According to SevenNet-0 (machine-learned potential), tetragonal Ni9ZnBi2 in P4/mmm, tetragonal has a V/N of 13 Å³ per atom.
At the PBEsol level, cubic CsBi2 in Fd-3m, cubic shows a mass per unit volume of 8.247 g/cc, a ⟨dNN⟩ of 3.593 Å, a lattice parameter a of 9.609 Å and an average nearest-neighbor distance at the 16-coordinate Cs site of 4.028 Å. In experiments on it, a = 9.746 Å (C15).
At the MACE-MPA-0 (machine-learned potential) level, cubic Ni3Si in Fm-3m, cubic shows a ΔHf of -0.4 eV atom⁻¹. Measurements on Ni3Si (β', cubic, Pm-3m) find a formation enthalpy of -35.5 kcal/mol.
At the r2SCAN level, TaRh2 in Cmmm shows a ΔHf of -0.6 eV atom⁻¹.
At the HSE06 level, tetragonal K2ZrCl4Br2 in I4/m, tetragonal shows a theoretical bandgap energy of 4.6 eV.
According to HSE06, rhombohedral KNi2IO6 in R3, rhombohedral (remark: not the ground state) has a ΔHf of -0.9 eV atom⁻¹.
At the rev-vdW-DF2 level, monoclinic PtTa2Te6 in C2/m, monoclinic (at 0.5 GPa) shows an electronic density of states near the Fermi level (within about 0.2 eV) of 0.422 states/eV per atom.
At the r2SCAN+D3(BJ) level, nevskite (BiSe) in P-3m1 (+1.5% uniaxial strain along [1-100]) shows an average strain perpendicular to the loading direction of -0.564 %.
According to r2SCAN, tetragonal CeNi2P2 in I4/mmm, tetragonal (-1.6% equibiaxial strain in (100)) (remark: doubtful: the average over energy may be far from the value at the Fermi level itself, and can even change the other way) has an electronic density of states near the Fermi level (within about 0.2 eV) of 0.785 states/eV per atom.
According to r2SCAN+rVV10, rhombohedral LaClAt2 in R3m, rhombohedral has a ΔHf of -2.0 eV atom⁻¹.
At the HSE06+D3 level, triclinic C8H12S4 in P-1, triclinic shows a theoretical bandgap energy of 2.8 eV.
According to PBEsol, monoclinic AlTeS in P2_1/c, monoclinic (shear strain of +4.5% between the [010] and [001] directions) has an electronic density of states near the Fermi level (within about 0.4 eV) of 0.220 states/eV per atom, a strain energy of 12.97 meV atom⁻¹ and a shear stress σs of 3.316 GPa.
According to PBEsol, tetrataenite (NiFe) (remark: not the ground state) has a lattice parameter a of 2.456 Å, a unit cell dimension c of 3.518 Å, a mass per unit volume of 8.967 g/cc, a ⟨dNN⟩ of 2.456 Å, a minimum distance from Fe to its nearest neighbors of 2.456 Å and a distance from iron to the furthest atom in its first coordination sphere of 2.472 Å. As measured, NiFe (P4/mmm) has a = 2.533, c = 3.582 Å (tetrataenite, tetraauricupride type, primitive tetragonal cell, Z=1). As measured, NiFe (tetrataenite, P4/mmm) has a density of 8.28 g/cm³.
At the r2SCAN+rVV10 level, orthorhombic ordered Hf0.5Ti0.5Cr2 in Pmma, orthorhombic shows an electronic density of states near the Fermi level (within about 0.4 eV) of 0.619 states/eV per atom.
According to LDA, cubic W6NiGa in Pm-3, cubic has a ΔHf of 0.1 eV atom⁻¹.
According to HSE06, EuAgTeF in P4/nmm (on the lattice of EuAgSeF) has a largest local magnetic moment (spin contribution) of 6.707 μ_B.
At the PBEsol+DMFT level, monoclinic Mn4P3 in C2/m, monoclinic shows a largest local d moment surviving at long times in the paramagnet of 2.377 μ_B and a maximum equal-time d-shell moment of 2.876 μ_B.
According to LDA, monoclinic Mn2GeCl6 in C2/m, monoclinic (ferromagnetic alignment) has a V/N of 22 Å³ per atom.
At the PBEsol level, trigonal Zr2Ni12Si7 in P-3, trigonal shows a V/N of 12 Å³ per atom.
At the HSE06+D3(BJ) level, monoclinic C4H5N2O3P in P2_1/c, monoclinic shows an electron band mass of 2.70 m₀.
At the WC level, cubic MgZrPd2 in Fm-3m, cubic shows a ΔHf of -0.7 eV atom⁻¹.
According to r2SCAN+D3(BJ)-ATM, C12H8AgN5O3 in C2 (at 4 GPa) has a V/N of 9 Å³ per atom. As measured, C12H8AgN5O3 (C2) at ambient pressure has a volume of 11.46 Å³/atom (293 K, diffraction).
At the PBEsol level, CuInSn2O6 in R3 (-1.5% uniaxial strain along [0001]) shows an electronic density of states near the Fermi level (within about 0.2 eV) of 0.728 states/eV per atom, a strain energy of 1.092 meV atom⁻¹ and a uniaxial stress (tension positive) of -1.590 GPa.
At the r2SCAN level, Sr4MgSe5 in I4/mmm shows an electron band mass of 0.42 m₀.